Computed values

Crystal & Space group & System & Method & Remark & Result & lab value \\
\hline
wolframite-type magnesium tungstate & No. 13 & - & GW (G0W0 from r2SCAN) & - & theoretical largest gap near E$_{F}$ 5.490 eV; theoretical energy of the lowest unoccupied state relative to the highest occupied state 5.490 eV & band gap = 4.95 eV (77 K, excitation threshold of thermally stimulated luminescence) \\
tetragonal zircon VBiO4 & - & substitutional Ir on the Bi site, 1 of 6 replaced & LDA+U & - & theoretical largest gap near E$_{F}$ 1.404 eV; theoretical energy of the lowest unoccupied state relative to the highest occupied state 1.404 eV & - \\
LiF$_{2}$H & No. 194 & neutral F vacancy ($\mathrm{V_{F}}$), 32 atoms per supercell & mTASK & - & theoretical largest gap near E$_{F}$ 6.146 eV; theoretical energy of the lowest unoccupied state relative to the highest occupied state 6.146 eV & - \\
MgHg2S3 & Cmc21 & P substituting for S (next to 3 Hg and 1 Mg), 1 in 18 & HSE06 & doubtful: a missing or small moment may come from starting with too little spin, or none & theoretical largest gap near E$_{F}$ 1.428 eV; theoretical energy of the lowest unoccupied state relative to the highest occupied state 0.000 eV & - \\
BeZn3Te4 & P-43m & Se substituting for Te, 1 in 16 & evGW0@PBEsol & - & theoretical largest gap near E$_{F}$ 2.604 eV; theoretical energy of the lowest unoccupied state relative to the highest occupied state 2.604 eV & - \\
Pb$_{2}$HgS$_{2}$I$_{2}$ & No. 12 & - & HSEsol & - & theoretical largest gap near E$_{F}$ 2.772 eV; theoretical energy of the lowest unoccupied state relative to the highest occupied state 2.772 eV & - \\
Ba3NiGe2O8 & P-3m1 & - & DSH & doubtful & theoretical largest gap near E$_{F}$ 6.715 eV & - \\
MgIn$_{2}$Se$_{4}$ (magnesium indium selenide) & No. 227 & neutral In vacancy ($\mathrm{V_{In}}$), 28 atoms per supercell & PBEsol & - & theoretical largest gap near E$_{F}$ 0.737 eV; theoretical energy of the lowest unoccupied state relative to the highest occupied state 0.000 eV & - \\
BaPdTe & No. 194 & - & r2SCAN & - & theoretical largest gap near E$_{F}$ 0.276 eV; theoretical energy of the lowest unoccupied state relative to the highest occupied state 0.276 eV & - \\
AgNCO & No. 11 & Ni dopant on an Ag site ($\mathrm{Ni_{Ag}}$), sublattice concentration 1/8 & GW (G0W0 from r2SCAN) & - & theoretical largest gap near E$_{F}$ 2.408 eV; theoretical energy of the lowest unoccupied state relative to the highest occupied state 2.408 eV & - \\
ilmenite-type ZnSiO3 & R-3 & Sn substituting for Si, 25% Sn & AK13 & - & theoretical largest gap near E$_{F}$ 4.168 eV; theoretical energy of the lowest unoccupied state relative to the highest occupied state 4.168 eV & - \\
Cs2Sr2AsSb & P4mm & neutral Sr-on-Cs antisite (14-fold site), 24-atom cell & DD-RSH-CAM & doubtful & theoretical largest gap near E$_{F}$ 0.971 eV; cell spin magnetic moment 1 μ_B & - \\
Ba$_{2}$GeO$_{4}$ (barium orthogermanate) & No. 139 & Y dopant on a Ba site ($\mathrm{Y_{Ba}}$), sublattice concentration 1/10 & SOGGA11 & - & theoretical largest gap near E$_{F}$ 2.712 eV; theoretical energy of the lowest unoccupied state relative to the highest occupied state 0.000 eV & - \\
beta-gallium(II) sulfide & - & Ni dopant on a S site ($\mathrm{Ni_{S}}$), sublattice concentration 1/16 & DD-RSH-CAM & - & theoretical largest gap near E$_{F}$ 2.043 eV; theoretical energy of the lowest unoccupied state relative to the highest occupied state 2.043 eV & undoped GaS (P63/mmc): band gap = 2.5 eV \\
Ba$_{2}$MgAs$_{2}$ & No. 72 & Se dopant on an As site ($\mathrm{Se_{As}}$), sublattice concentration 1/12 & PBEsol & doubtful: it relaxed to a cell whose proportions differ from the given one's by over 8% & theoretical largest gap near E$_{F}$ 0.613 eV; theoretical energy of the lowest unoccupied state relative to the highest occupied state 0.000 eV & - \\
layered antiperovskite Li7O2Br3 & I4/mmm & - & B1WC & - & theoretical largest gap near E$_{F}$ 5.748 eV; theoretical energy of the lowest unoccupied state relative to the highest occupied state 5.748 eV & - \\
Ba$_{2}$MnO$_{3}$ & No. 15 & La dopant on a Ba site ($\mathrm{La_{Ba}}$) (site 2 of 2), sublattice concentration 1/8 & HISS & not the ground state; doubtful & theoretical largest gap near E$_{F}$ 1.896 eV & - \\
CdAs$_{2}$ (cadmium diarsenide) & No. 98 & Bi dopant on an As site ($\mathrm{Bi_{As}}$), dopant: Bi, 6.25% & r2SCAN & - & theoretical largest gap near E$_{F}$ 0.491 eV; theoretical energy of the lowest unoccupied state relative to the highest occupied state 0.491 eV & undoped CdAs2 (tetragonal, I4122): band gap = 1.0 eV \\
Al6AsSb5 & Cm & neutral Al vacancy (site 1 of 6), 48-atom cell & LDA & - & theoretical largest gap near E$_{F}$ 0.512 eV; theoretical energy of the lowest unoccupied state relative to the highest occupied state 0.000 eV & - \\
Se (selenium) & No. 19 & - & r2SCAN+D3(BJ) & - & theoretical largest gap near E$_{F}$ 1.667 eV; theoretical energy of the lowest unoccupied state relative to the highest occupied state 1.667 eV & Se (P3121): band gap = 1.74 eV \\
CaCuF$_{5}$ & No. 15 & Y dopant on a Ca site ($\mathrm{Y_{Ca}}$), sublattice concentration 1/4 & HSE06 & not the ground state & theoretical largest gap near E$_{F}$ 3.686 eV; theoretical energy of the lowest unoccupied state relative to the highest occupied state 0.795 eV; cell spin magnetic moment 7 μ_B; maximum atom-resolved spin moment 1.317 μ_B & - \\
Cs$_{2}$SrPb$_{2}$Se$_{4}$ & No. 12 & neutral Se-on-Pb antisite ($\mathrm{Se_{Pb}}$), 27 atoms per supercell & r2SCAN & - & theoretical largest gap near E$_{F}$ 1.481 eV; theoretical energy of the lowest unoccupied state relative to the highest occupied state 1.481 eV & - \\
RbCrC2O6 & R-3 & - & DD-r2SCANH & - & theoretical largest gap near E$_{F}$ 6.464 eV; theoretical energy of the lowest unoccupied state relative to the highest occupied state 6.464 eV; maximum atom-resolved spin moment 2.643 μ_B & - \\
PdSnS$_{4}$ & No. 12 & Br dopant on a S site ($\mathrm{Br_{S}}$) (next to 1 Pd and 2 Sn), sublattice concentration 1/36 & sX-LDA & doubtful & theoretical largest gap near E$_{F}$ 0.741 eV & - \\